Simulation summary

* MoWSSe3 in P21/m, neutral W vacancy, 24-atom host supercell, chemical potentials taken from the elemental phases: HSE06+D3(BJ) (remark: doubtful: it includes the strain energy of another functional's geometry) energy of formation 5.66 eV
* Ag8Au3 in C2/m, (100) surface plane, thickness t = 4.4 Å: DFT-r2SCAN work function 4.45 eV
* WHgO4 in C2/c: DFT-r2SCAN lattice parameter along the a axis 11.38 angstrom, lattice constant b 6.070 angstrom, lattice constant c 5.146 angstrom; vs observed: a = 11.361, b = 6.013, c = 5.148 Å (neutron powder diffraction, on the paper's own axes)
* Nb3Ta4 in R-3m, neutral Ta vacancy (next to 4 Nb and 4 Ta), periodic cell with 28 atoms: DFT-PBEsol N(E) within ~0.4 eV of E_F 1.236 states/eV per atom
* Ag2CdSiS3Te in Cm, (010) surface, 7.9 Å film: TM (remark: doubtful: it includes the strain energy of another functional's geometry) specific surface energy 0.37 J/m²
* In3ZnBa in I4mm, substitutional Hg impurity at the Zn site, 1 in every 5 substituted: MS-PBEl N(E) within ~0.4 eV of E_F 0.365 states/eV per atom
* Ba4PBiO in I4mm, (100) surface plane, thickness t = 10.2 Å: DFT-HSE06 calculated smallest direct gap 0.708 eV
* Ru2BaO8 in C2/m, (110) surface plane, thickness t = 4.7 Å: DFT (LDA) calculated band gap 0.00 eV
* GaTi3Zr3Sb2 in P-62m, neutral Ti antisite on the Sb site, periodic cell with 27 atoms: DFT-r2SCAN N(E) within ~0.4 eV of E_F 0.738 states/eV per atom
* AlRu5Ti4 in P4/mmm, (101) surface plane, thickness t = 6.0 Å: DFT-HSE06 (remark: doubtful: it includes the strain energy of another functional's geometry) specific surface energy 3.17 J/m²
* Co5Mn6Ge in Cmmm: PET-OMat-S (machine-learned potential) (remark: without LO-TO splitting) maximum zone-center phonon frequency (no LO-TO splitting) 290 1/cm
* CrTi2N3 in C2/m: DFT-r2SCAN N(E) within ~0.4 eV of E_F 0.392 states/eV per atom, degree of spin polarisation around E_F -17.72 %, largest local spin magnetic moment μ_spin 2.238 μB
* PtTi6Te2 in P-62m: DFT-HSE06 calculated band gap 0.00 eV
* Ga2Ir2Ta2Zr in R-3m: MS0 N(E) within ~0.4 eV of E_F 0.374 states/eV per atom
* Cu7Pd2 in P-31m: DFT-PBEsol N(E) within ~0.2 eV of E_F 0.374 states/eV per atom, arithmetic mean of the Voigt and Reuss shear moduli 56.32 GPa, Hill Young's modulus E_H 152.6 GPa, elastic stiffness c11 266.5 GPa, elastic stiffness c12 136.8 GPa, elastic stiffness c13 120.2 GPa
* Y4Zn3Sn in R-3m, (10-10) surface, 7.3 Å film: DFT-r2SCAN N(E) within ~0.2 eV of E_F 0.822 states/eV per atom
* TiLiNO in Pmmn, neutral N vacancy, 32-atom host supercell, chemical potentials taken from the elemental phases: MACE-MPA-0 (machine-learned potential) energy of formation 2.18 eV
* In5AlP6 in C2, neutral P interstitial, 36-atom cell: DFT-HSE06 calculated largest energy gap near the Fermi level 0.877 eV, calculated electronic gap between occupied and empty levels 0.877 eV, M_tot per cell 1 μB, largest local spin magnetic moment μ_spin 0.261 μB
* arsenopyrite-type RhP2, (100) surface plane, thickness t = 15.8 Å: SCAN+rVV10 E_vac − E_CBM 5.27 eV
* PtLa2As2 in P63/mmc, (10-10) surface plane, thickness t = 7.5 Å: DFT-r2SCAN work function 3.10 eV
* Ga2Fe2S5 in P63/mmc, 2D form, 2-layer: DFT-HSE06 (remark: not the ground state; doubtful) E_vac − E_CBM 3.56 eV
* RhCr in P4/mmm, (110) surface plane, thickness t = 11.1 Å: r2SCAN+SOC work function 4.48 eV
* AlMoSb in I4mm: SevenNet-0 (machine-learned potential) volume per atom 17.5 Å3/atom
* Al3Ni4Hf in R-3m, neutral Ni antisite on the Hf site, periodic cell with 32 atoms: DFT-HSE06 N(E) within ~0.4 eV of E_F 0.369 states/eV per atom